First-principles data

Crystal & Space group & System & Functional & Result & experimental value \\
\hline
TaMn$_2$ Laves phase & - & - & AM05 & unit-cell edge length a 4.741 Å; lattice constant c 7.783 Å & a = 4.87, c = 7.96 Å (C14) \\
alunite (KAl$_3$(SO$_4$)$_2$(OH)$_6$) & - & - & vdW-DF-cx & P-wave velocity 6.85 km s⁻¹; speed of sound (shear) 4.31 km s⁻¹; Debye temperature 658 K & - \\
CaCu5-type LaNi$_5$ & - & - & rVV10 & net magnetic moment μ 0.24 μB per atom & - \\
BiSeI & Pnma & after r2SCAN+rVV10 structural relaxation & evGW0 & theoretical minimum direct band gap 2.44 eV & BiSeI (Pnma): smallest direct gap 1.39 eV (film, room-temperature photoluminescence peak) \\
CsCdInTe$_3$ & C2/c & - & DFT-HSE06 & theoretical E$_{gap}$ 2.04 eV & band gap 1.78 eV (direct) \\
KTA (KTiO(AsO$_4$)) & - & - & DFT-PBE & theoretical E$_{gap}$ 3.20 eV & optical gap 3.15 eV (along c, polarized transmission) \\
Ba$_3$Er$_2$P$_4$S$_{16}$ & Pbcn & - & vdW-DF3-opt2 & volume 24.2 Å^3/atom & volume 24.56 Å³/atom (293 K, diffraction) \\
rock-salt VN & Fm-3m & - & HSE06+D3 & stiffness matrix element C33 732 GPa; stiffness matrix element C44 153 GPa; stiffness matrix element C66 153 GPa & VN (Fm-3m): C44 133 GPa (film, line-focus acoustic microscopy) \\
rubidium-intercalated graphite (RbC$_8$) & - & - & vdW-DF3-opt2 & E$_{form}$ -0.05 eV/atom & formation enthalpy -47.8 kJ/mol, or -0.055 eV/atom \\
zircon TbVO$_4$ & - & - & rev-vdW-DF2 & E$_{form}$ -3.20 eV/atom & - \\
rock-salt LiH & - & - & DFT-HSE06 & unit-cell edge length a 3.994 Å & a = 4.08 Å (NaCl type, 298 K) \\
hcp Tm & - & - & B3LYP & stiffness matrix element C33 78.1 GPa; stiffness matrix element C44 26.5 GPa; stiffness matrix element C66 29.7 GPa & C33 81.5 GPa (ultrasonic velocities at room temperature), C44 28.2 GPa (ultrasonic velocities at room temperature) \\
K2SO4 & Pnma & - & vdW-DF2 & stiffness matrix element C33 61.2 GPa; stiffness matrix element C44 9.8 GPa; stiffness matrix element C66 19.2 GPa & - \\
eulytine (Bi$_4$Si$_3$O$_{12}$) & - & - & r2SCAN+rVV10 & stiffness matrix element C33 157 GPa; stiffness matrix element C44 54.9 GPa; stiffness matrix element C66 54.9 GPa & - \\
Ba$_5$In$_4$Te$_4$S$_7$ & Imm2 & after r2SCAN+rVV10 structural relaxation & r2SCAN+rVV10 with independent particles and HSE06's gap, where absorption reaches 1 per μm & theoretical optical band gap energy 2.42 eV & band gap 2.13 eV (optical absorption edge) \\
yuanjiangite (AuSn) & - & - & vdW-DF2 & volume 27.5 Å^3/atom & volume 22.35 Å³/atom (diffraction) \\